DFT results

Crystal & Space group & System & Method & Result & expt. \\
\hline
rhombohedral Ti2CN & R-3m & - & PBEsol & density of states within about 0.2 eV of the Fermi level 0.323 states/eV per atom; mean Fermi velocity 6.118 10⁵ m/s; Drude plasma energy (mean over directions) 6.246 eV; Drude plasma energy (in the basal plane) 6.297 eV; Drude plasma energy (along c) 6.141 eV; resistivity times mean free path, ρλ (mean over directions) 8.600 10⁻¹⁶ Ω m² & - \\
hcp Y & - & +1.5% biaxial strain in (11-20), no Poisson relaxation & PBE & density of states within about 0.2 eV of the Fermi level 2.029 states/eV per atom; mean Fermi velocity 2.536 10⁵ m/s; energy relative to the unstrained cell 5.114 meV/atom; mean in-plane stress, positive in tension 1.436 GPa & - \\
rock-salt HfN & Fm-3m & biaxial ε∥ = -1.2%, (110) plane & r2SCAN & density of states within about 0.2 eV of the Fermi level 0.294 states/eV per atom; mean Fermi velocity 11.11 10⁵ m/s; Drude plasma energy (mean over directions) 9.426 eV; resistivity times mean free path, ρλ (mean over directions) 6.504 10⁻¹⁶ Ω m²; energy relative to the unstrained cell 5.956 meV/atom; mean in-plane stress, positive in tension -6.875 GPa & HfN (Fm-3m): plasma energy = 8.09 eV (film, 295 K, Drude-Lorentz fit to published optical spectra) \\
trigonal TiRuCN & P3m1 & - & PBEsol & density of states within about 0.2 eV of the Fermi level 0.464 states/eV per atom; mean Fermi velocity 2.983 10⁵ m/s; Drude plasma energy (mean over directions) 3.519 eV; Drude plasma energy (in the basal plane) 4.241 eV; Drude plasma energy (along c) 1.085 eV; resistivity times mean free path, ρλ (mean over directions) 14.48 10⁻¹⁶ Ω m² & - \\
epsilon-Ti2N & P4_2/mnm & biaxial ε∥ = +3.6%, (001) plane & AM05 & density of states within about 0.2 eV of the Fermi level 0.498 states/eV per atom & - \\
trigonal LaAl2Ge2 & P-3m1 & uniaxial strain ∥ [0001]: +2%, transverse dimensions constant & PBEsol & density of states within about 0.2 eV of the Fermi level 0.378 states/eV per atom; Drude plasma energy (mean over directions) 4.324 eV; Drude plasma energy (in the basal plane) 5.069 eV; Drude plasma energy (along c) 2.168 eV; resistivity times mean free path, ρλ (mean over directions) 17.88 10⁻¹⁶ Ω m²; resistivity times mean free path, ρλ (in the basal plane) 13.33 10⁻¹⁶ Ω m² & - \\
trigonal IrCuAl3 & P3m1 & - & PBE & density of states within about 0.2 eV of the Fermi level 0.203 states/eV per atom & - \\
rock-salt YS & Fm-3m & at 1.5 GPa & LDA (VWN) & density of states within about 0.2 eV of the Fermi level 0.431 states/eV per atom; mean Fermi velocity 9.147 10⁵ m/s & - \\
CrB-type CaSi & Cmcm & P = 4 GPa & LDA & density of states within about 0.2 eV of the Fermi level 0.460 states/eV per atom & - \\
CsCl-type ScAg & - & - & r2SCAN & density of states within about 0.2 eV of the Fermi level 0.713 states/eV per atom; mean Fermi velocity 5.251 10⁵ m/s; Drude plasma energy (mean over directions) 5.367 eV; resistivity times mean free path, ρλ (mean over directions) 9.929 10⁻¹⁶ Ω m² & - \\
tetragonal MoCu & P4/mmm & - & PBE & density of states within about 0.2 eV of the Fermi level 0.657 states/eV per atom; mean Fermi velocity 5.706 10⁵ m/s & - \\
cubic Pb & Fm-3m & P = 1 GPa & PBEsol & density of states within about 0.2 eV of the Fermi level 0.485 states/eV per atom; mean Fermi velocity 14.48 10⁵ m/s; shear modulus (Hill average) 13.25 GPa; Young's modulus (Hill average) 36.63 GPa; elastic constant C11 60.30 GPa; elastic constant C12 47.62 GPa & Pb (Fm-3m) at ambient pressure: shear modulus = 5.59 GPa (293 K, typical value), C11 = 49.53 GPa (single crystal, 300 K), C12 = 39.2 GPa (single crystal, 293 K, ultrasonic); Pb (fcc, Fm-3m) at ambient pressure: Young's modulus = 16 GPa (298 K) \\